Calculated properties

TeS2 in C2 by PET-MAD-S 1.6+D3(BJ) (machine-learned potential) (remark: doubtful: it relaxed to a cell whose proportions differ from the given one's by over 8%; without LO-TO splitting) => maximum zone-center phonon frequency (no LO-TO splitting) 417 cm^-1
In2O3 in P63/mmc by MACE-MPA-0 (machine-learned potential) (remark: without LO-TO splitting) => maximum zone-center phonon frequency (no LO-TO splitting) 575 cm^-1 [experiment: In2O3 (cubic bixbyite, Ia-3): highest zone-centre phonon = 636.2 cm⁻¹ (single crystal, 10 K, Raman spectroscopy)]
BaLa2Se4 in Fd-3m by r2SCAN => εs 12.5
chalcopyrite CuBS2, +0.75% (100) biaxial strain by PBEsol => εs 9.8
Pt3Cu2 in R-3m, 12 GPa by r2SCAN (remark: doubtful: the average over energy may be far from the value at the Fermi level itself, and can even change the other way) => mean density of states in a window of roughly ±0.2 eV centred on EF 0.732 states/eV per atom
BaSn3O4 in P-62c by HSE06 => computed smallest direct gap 2.579 eV
LaYV2O8 in I-4, -3% biaxial strain in the (100) plane by PBEsol => lowest zone-center optical phonon frequency (negative if imaginary) 109.3 cm^-1, orientationally averaged electronic relative permittivity εr,∞ 5.160, polarization-averaged long-wavelength refractive index 2.272
Nb2Ru6B in Fm-3m by SevenNet-0 (machine-learned potential) (remark: without LO-TO splitting) => maximum zone-center phonon frequency (no LO-TO splitting) 445 cm^-1
Hf2SnS4Se2 in P3m1 by rVV10 => atomic volume 24.2 Å³/atom
WMnCrAl in F-43m by r2SCAN => atomic volume 13.1 Å³/atom
CaSnTeO6 in P312 by PBEsol => directionally averaged hole effective mass (harmonic mean) 3.452 m0, isotropic shear modulus μ (Hill approximation) 50.88 GPa, polycrystalline Young's modulus (Hill) 130.8 GPa, elastic stiffness constant C11 235.6 GPa, elastic stiffness constant C12 111.9 GPa
CdHgZn2Se4 in P-42m by HSE06 => E_f -0.69 eV per atom
MgCuP in P63mc by PBEsol => E_f -0.42 eV per atom
V3Mo2 in R-3m, 12 GPa by PET-OMat-S (machine-learned potential) => lowest zone-center optical phonon frequency (negative if imaginary) 211.4 cm^-1
Ba4Te3O in Pm-3m by PET-OMAD-S (machine-learned potential) => isotropic shear modulus μ (Hill approximation) 19.46 GPa, polycrystalline Young's modulus (Hill) 49.05 GPa, highest Γ-point phonon frequency of the simulation cell 129.9 cm^-1, Poisson's ratio (Hill) 0.260, aggregate compressional wave velocity VP 3.412 km s⁻¹, aggregate shear-wave velocity VS 1.943 km s⁻¹
SnGe8Si3 in P3m1 by PET-OMAD-S (machine-learned potential) => E_f 0.04 eV per atom
Pd5AgS in P4/mmm by PBEsol => lowest zone-center optical phonon frequency (negative if imaginary) 77.49 cm^-1, phonon-limited basal-plane resistivity at 300 K 16.94 μΩ·cm, 300 K lattice-scattering resistivity along c 14.13 μΩ·cm, electron-phonon coupling constant λ 0.242, electron MFP at 300 K 9.736 nm
AlBSb2 in Pmn21 by r2SCAN (remark: without LO-TO splitting) => maximum zone-center phonon frequency (no LO-TO splitting) 530 cm^-1
Cs2SnHgCl6 in R-3 by TASK (remark: doubtful) => conduction-band effective mass 0.24 m0
HfPdGe2 in P4/mmm by SevenNet-0 (machine-learned potential) => isotropic shear modulus μ (Hill approximation) 24.24 GPa, polycrystalline Young's modulus (Hill) 67.91 GPa, elastic stiffness constant C11 148.5 GPa, elastic stiffness constant C12 107.1 GPa, elastic stiffness constant C13 98.58 GPa, elastic stiffness constant C33 128.5 GPa
Sr2CdPSb in Cmc21 by HSE06 => mass density 4.805 g/cm³, average nearest-neighbor distance ⟨dNN⟩ 2.872 Å, lattice parameter along the a axis 4.510 Å, length of lattice vector b 16.86 Å, unit-cell parameter c 8.004 Å, average of the 6 shortest interatomic distances from the P site 2.934 Å
NiO2 in P63mc, (0001) biaxial strain, ε∥ = +1.5%, ε⊥ = 0 by Hartree-Fock => computed smallest direct gap 11.47 eV
K3GeSe3 in C2/m, -2.4% (010) biaxial strain by r2SCAN => energy relative to the unstrained structure 5.410 meV atom⁻¹, mean in-plane stress σ∥ (positive = tensile) -1.188 GPa
ZnGeIn4O8 in R3m by HSE06 => computed smallest direct gap 1.518 eV